Calculated properties

compound & space group & system & functional & remark & result & observed \\
\hline
thortveitite-type Sc2Ge2O7 & #12 & - & GW (G0W0 from PBE) & - & calculated smallest direct gap 6.601 eV & - \\
SnGe5N8 & F-43m & +1.6% biaxial strain in the (001) plane & HSE & - & calculated smallest direct gap 2.877 eV & - \\
Pb2O3 & P21/c & at 12 GPa & r2SCAN50 & - & calculated smallest direct gap 4.618 eV & - \\
CsZnAs & #187 & fixed CsZnP cell & HSE & - & calculated smallest direct gap 1.293 eV & - \\
ZnC4H4SeS3 & #1 & - & mTASK & - & calculated smallest direct gap 3.063 eV & - \\
ScAl3N4 & P3m1 & -1% biaxial strain in the (0001) plane & r²SCAN & - & calculated smallest direct gap 3.335 eV & - \\
chalcopyrite MgSiP2 & - & uniaxial [100] strain of +3%, laterally clamped & GGA-PBEsol & - & calculated smallest direct gap 1.157 eV & unstrained MgSiP2 (chalcopyrite, I-42d): band gap = 2.03 eV \\
CdB2PbO6 & #148 & biaxial ε_∥ = -1.2%, (10-10) plane & HSE & - & calculated smallest direct gap 3.441 eV & - \\
BaMgBiH & #156 & - & DD-RSH-CAM & - & calculated smallest direct gap 2.305 eV & - \\
SrO2 & #63 & biaxial ε_∥ = -1%, (001) plane & HSE & - & calculated smallest direct gap 4.859 eV & - \\
Li2MgC2O6 & #166 & - & HSE & - & calculated smallest direct gap 5.325 eV & - \\
ordered Mg0.5Hg0.5S0.25Te0.75 & #25 & - & r²SCAN & - & calculated smallest direct gap 0.773 eV & - \\
ordered Cs0.5K0.5NaTe & #99 & biaxial ε_∥ = +1.2%, (110) plane & HSE & - & calculated smallest direct gap 2.656 eV; energy relative to the unstrained cell 1.023 meV/atom; mean in-plane stress, positive in tension 0.347 GPa & - \\
BeZn3Te4 & #115 & biaxial ε_∥ = -1.2%, (100) plane & DD-RSH-CAM+SOC & - & calculated smallest direct gap 2.544 eV & - \\
LaTaO4 & Cmc21 & -1.5% biaxial strain in the (100) plane & HSE & - & calculated smallest direct gap 4.922 eV; energy relative to the unstrained cell 4.430 meV/atom; mean in-plane stress, positive in tension -3.515 GPa & - \\
Bi2O2Se & #139 & uniaxially strained by -0.5% along [100] & HSE & - & calculated smallest direct gap 2.108 eV & - \\
wurtzite CdTe & #186 & uniaxially strained by -1% along [0001] & sX-LDA & - & calculated smallest direct gap 1.399 eV; energy relative to the unstrained cell 0.715 meV/atom; uniaxial stress, positive in tension -0.566 GPa & CdTe (wurtzite, P63mc): band gap = 1.53 eV (nanostructure, micro-photoluminescence) \\
GaAlInB2N5 & Cm & -1.6% biaxial strain in the (001) plane & GW (G0W0 from r2SCAN) & - & calculated smallest direct gap 3.333 eV & - \\
KNa4CuO2Se & #123 & - & evGW0@r2SCAN & - & calculated smallest direct gap 3.652 eV & - \\
CsPbO6I & #149 & fixed CsGeO6I cell & HSE & - & calculated smallest direct gap 4.415 eV & - \\
ordered Sr2Si0.5Ge0.5O4 & #22 & sheared by +1.5% between the [100] and [001] axes & HLE16 & - & calculated smallest direct gap 5.557 eV & - \\
B20 RuGe & #198 & uniaxially strained by +0.5% along [110] & WC & doubtful: the gap is so narrow that the bands may be crossed or inverted & calculated smallest direct gap 0.220 eV & unstrained RuGe (B20 cubic, P213): band gap = 0.15 eV (ceramic, electrical resistivity) \\
CaF2 & Fm-3m & -2.25% uniaxial strain along [111], other dimensions held & HSE12s & - & calculated smallest direct gap 10.35 eV & unstrained CaF2 (fluorite, Fm-3m): smallest direct gap = 11.7 eV (single crystal, Γ15-Γ1 interband transition, above exciton peak, reflection spectra) \\
AgIn2PSe2 & #119 & biaxial ε_∥ = -0.5%, (001) plane & CAM-B3LYP & - & calculated smallest direct gap 3.535 eV & - \\